C9H3FMn2O6 (C2/c): calculated and measured properties

### Volume
| source | value | notes |
|---|---|---|
| r2SCAN+rVV10 | 11.28 Å³/atom | calculated |
| lab | 11.57 Å³/atom | 150 K, diffraction |